Simulation summary

ScRh2Cu (space group P4/mmm) by HSE06 (remark: without LO-TO splitting) -> highest phonon wavenumber at q = 0 (without LO–TO splitting) 239 cm^-1
Pd2Cl5F3 (space group Cm), -1.2% equibiaxial strain in (001) by CHGNet 0.3.0 (machine-learned potential) (remark: without LO-TO splitting) -> highest phonon wavenumber at q = 0 (without LO–TO splitting) 494 cm^-1
Pb3HgSe2Te2 (space group P3m1) by PET-OMat-S (machine-learned potential) (remark: without LO-TO splitting) -> highest phonon wavenumber at q = 0 (without LO–TO splitting) 143 cm^-1
TiCu3 (space group P63/mmc) by PBEsol (remark: without LO-TO splitting) -> highest phonon wavenumber at q = 0 (without LO–TO splitting) 263 cm^-1
GeClI (space group Pnma), using the SnClI cell parameters by r²SCAN+rVV10 (remark: without LO-TO splitting) -> highest phonon wavenumber at q = 0 (without LO–TO splitting) 304 cm^-1
ordered In0.6Ga0.4As0.2Sb0.8 (space group R3m), using the In3Al2AsSb4 cell parameters by PBEsol (remark: without LO-TO splitting) -> highest phonon wavenumber at q = 0 (without LO–TO splitting) 234 cm^-1
Mg4HgO5 (space group I4/m) by PBEsol (remark: without LO-TO splitting) -> highest phonon wavenumber at q = 0 (without LO–TO splitting) 594 cm^-1
VW3CN3 (space group Pmm2) by PBEsol (remark: without LO-TO splitting) -> highest phonon wavenumber at q = 0 (without LO–TO splitting) 692 cm^-1
Rb2NaZnF6 (space group Fm-3m), using the K2NaZnF6 cell parameters by r2SCAN (remark: without LO-TO splitting) -> highest phonon wavenumber at q = 0 (without LO–TO splitting) 485 cm^-1
Sr2Ag2MgO2Se2 (space group I4/mmm) by PBEsol (remark: without LO-TO splitting) -> highest phonon wavenumber at q = 0 (without LO–TO splitting) 511 cm^-1
LiAg2SbS4 (space group I-4), [110] axis strained uniaxially by -0.5% by PET-OMat-S (machine-learned potential) (remark: without LO-TO splitting) -> highest phonon wavenumber at q = 0 (without LO–TO splitting) 342 cm^-1
NbAu5 (space group Cmmm), -2.4% uniaxial strain along [001] by PBEsol (remark: without LO-TO splitting) -> highest phonon wavenumber at q = 0 (without LO–TO splitting) 173 cm^-1
ordered SnS0.2Te0.8 (space group C2/m) by PBEsol (remark: without LO-TO splitting) -> highest phonon wavenumber at q = 0 (without LO–TO splitting) 153 cm^-1
PbGeSi6 (space group Cm) by MACE-MPA-0 (machine-learned potential) (remark: without LO-TO splitting) -> highest phonon wavenumber at q = 0 (without LO–TO splitting) 412 cm^-1
Sn3TeSe5 (space group R3) by r²SCAN+rVV10 (remark: without LO-TO splitting) -> highest phonon wavenumber at q = 0 (without LO–TO splitting) 241 cm^-1
Sn2PbSi (space group P-6m2), -2% uniaxial strain along [0001] by r2SCAN (remark: without LO-TO splitting) -> highest phonon wavenumber at q = 0 (without LO–TO splitting) 417 cm^-1
LaPdZnGe2 (space group I-4m2) by PET-MAD-S 1.6 (machine-learned potential) (remark: without LO-TO splitting) -> highest phonon wavenumber at q = 0 (without LO–TO splitting) 216 cm^-1
BaZnGe (space group P63/mmc), +2.4% biaxial strain in the (0001) plane by PBEsol (remark: without LO-TO splitting) -> highest phonon wavenumber at q = 0 (without LO–TO splitting) 178 cm^-1
KNa2H3 (space group Immm) by PBEsol (remark: without LO-TO splitting) -> highest phonon wavenumber at q = 0 (without LO–TO splitting) 941 cm^-1
Zr3C2 (space group R3m) by PBEsol (remark: without LO-TO splitting) -> highest phonon wavenumber at q = 0 (without LO–TO splitting) 593 cm^-1
Sr2NaLaIr (space group P4/mmm) by HISS (remark: without LO-TO splitting) -> highest phonon wavenumber at q = 0 (without LO–TO splitting) 139 cm^-1
MgYScPt2 (space group I-4m2) by PBEsol (remark: without LO-TO splitting) -> highest phonon wavenumber at q = 0 (without LO–TO splitting) 347 cm^-1
zircon-type hafnium(IV) silicate, [110] axis strained uniaxially by -3% by r2SCAN (remark: without LO-TO splitting) -> highest phonon wavenumber at q = 0 (without LO–TO splitting) 1034 cm^-1; vs experiment: unstrained HfSiO4 (I41/amd): highest zone-centre phonon 1022 cm⁻¹ (powder, Raman spectroscopy)
CsCuC2 (space group P4/mmm) by PBEsol (remark: without LO-TO splitting) -> highest phonon wavenumber at q = 0 (without LO–TO splitting) 1953 cm^-1; vs experiment: CsCuC2 (P42/mmc): highest zone-centre phonon 1945 cm⁻¹ (powder, Raman)